Simulation summary

Within SevenNet-l3i5 (machine-learned potential), ScTaSiGe (Pmc2_1) is found to have a lowest Γ-point phonon frequency excluding acoustic modes (imaginary reported as negative) of 92.17 cm-1.
Within SevenNet-l3i5 (machine-learned potential), BaSrNBr (R3m) is found to have a lowest Γ-point phonon frequency excluding acoustic modes (imaginary reported as negative) of 62.38 cm-1.
When SiC (4-layer polytype, P63mc) is measured, the size of the birefringence is 0.0543 (doped, at 584 nm, interference fringes in a prism). When unstrained SiC (4-layer polytype, P63mc) is measured, the electronic permittivity is 6.78 (along c, fit to measured refractive indices). When unstrained SiC (4H, P63mc) is measured, the refractive index is 2.6. Within DFT-PBE, 4H-SiC (P63mc) (+3% biaxial strain in the (0001) plane, other dimensions held) is found to have a lowest Γ-point phonon frequency excluding acoustic modes (imaginary reported as negative) of 190.1 cm-1, an orientationally averaged electronic relative permittivity εr,∞ of 7.307, a mean long-wavelength refractive index of 2.703 and an optical anisotropy Δn (ne − no) of 0.005.
WSiO4 (F-43m) was studied in PET-OMat-S (machine-learned potential), where its lowest Γ-point phonon frequency excluding acoustic modes (imaginary reported as negative) equals -92.08 cm-1.
Experimentally, Ga0.5Al0.5N (alloy, P63mc) has an electronic permittivity of 4.4 (film, in the basal plane, infrared ellipsometry). Within DFT-PBEsol, ordered Ga0.5Al0.5N (R3m) (uniaxial strain ∥ [11-20]: -0.75%) is found to have a lowest Γ-point phonon frequency excluding acoustic modes (imaginary reported as negative) of 173.8 cm-1 and an orientationally averaged electronic relative permittivity εr,∞ of 5.170.
InN was studied in DFT-PBE, where its lowest Γ-point phonon frequency excluding acoustic modes (imaginary reported as negative) equals 84.25 cm-1.
CdZnSn2O6 (R3) was studied in SevenNet-0 (machine-learned potential), where its lowest Γ-point phonon frequency excluding acoustic modes (imaginary reported as negative) equals 98.35 cm-1.
ordered Mg0.5Zn0.5Se (R3m) (under an applied pressure of 4.5 GPa) was studied in DFT-PBEsol, where its lowest Γ-point phonon frequency excluding acoustic modes (imaginary reported as negative) equals 41.56 cm-1 and its orientationally averaged electronic relative permittivity εr,∞ equals 5.947.
Within DFT-PBE, Cu2InGaO4 (P-3m1) ((0001) biaxial strain, ε∥ = +2.4%, ε⊥ = 0) is found to have a lowest Γ-point phonon frequency excluding acoustic modes (imaginary reported as negative) of 46.27 cm-1.
Within DFT-PBE, Sc2AlN3 (I4/mmm) (uniaxial strain ∥ [110]: +1%) is found to have a lowest Γ-point phonon frequency excluding acoustic modes (imaginary reported as negative) of -90.14 cm-1.
Within DFT-PBEsol, ThPb3 (Pm-3m) is found to have a lowest Γ-point phonon frequency excluding acoustic modes (imaginary reported as negative) of 70.83 cm-1.
CdMnTe2 (P3m1) was studied in DFT-PBE (remark: not the ground state), where its lowest Γ-point phonon frequency excluding acoustic modes (imaginary reported as negative) equals 30.62 cm-1.
Within PET-OMat-S (machine-learned potential), ordered CdS0.5Se0.5 (P-4m2) is found to have a lowest Γ-point phonon frequency excluding acoustic modes (imaginary reported as negative) of 48.09 cm-1.
AgAuI2 (P3m1) was studied in DFT-PBEsol, where its lowest Γ-point phonon frequency excluding acoustic modes (imaginary reported as negative) equals 10.93 cm-1.
Within DFT-PBEsol, Ag2HgO2 (I4/mmm) is found to have a lowest Γ-point phonon frequency excluding acoustic modes (imaginary reported as negative) of -35.68 cm-1.
Within PET-OMat-S (machine-learned potential), GaAlAsSb (Pmm2) is found to have a lowest Γ-point phonon frequency excluding acoustic modes (imaginary reported as negative) of 68.46 cm-1.
InGaN2 (P3m1) (-1.5% uniaxial strain along [1-100]) was studied in PET-MAD-S 1.6 (machine-learned potential), where its lowest Γ-point phonon frequency excluding acoustic modes (imaginary reported as negative) equals 110.0 cm-1.
Within SevenNet-l3i5 (machine-learned potential), WSiC2 (P3m1) is found to have a lowest Γ-point phonon frequency excluding acoustic modes (imaginary reported as negative) of 41.88 cm-1.
Within PET-OMat-S (machine-learned potential), LaBiAl2O6 (P4/mmm) is found to have a lowest Γ-point phonon frequency excluding acoustic modes (imaginary reported as negative) of -132.7 cm-1.
PbCdSeTe (R3m) was studied in PBE+D3(BJ), where its lowest Γ-point phonon frequency excluding acoustic modes (imaginary reported as negative) equals 16.19 cm-1.
Within CHGNet 0.3.0 (machine-learned potential), NaNO2 (Imm2) (+1.6% strain along [010], no Poisson relaxation) (remark: doubtful: it relaxed to a cell whose proportions differ from the given one's by over 8%) is found to have a lowest Γ-point phonon frequency excluding acoustic modes (imaginary reported as negative) of 67.36 cm-1.
Within MACE-MPA-0 (machine-learned potential), IrRhAl (P3m1) is found to have a lowest Γ-point phonon frequency excluding acoustic modes (imaginary reported as negative) of 73.56 cm-1.
Within DFT-PBE, Na2TaNbO6 (R3) ((0001) biaxial strain, ε∥ = +1.5%, ε⊥ = 0) is found to have a lowest Γ-point phonon frequency excluding acoustic modes (imaginary reported as negative) of 133.2 cm-1.
Within SevenNet-l3i5 (machine-learned potential), PtSi5C5Sn (P3m1) is found to have a lowest Γ-point phonon frequency excluding acoustic modes (imaginary reported as negative) of 53.75 cm-1.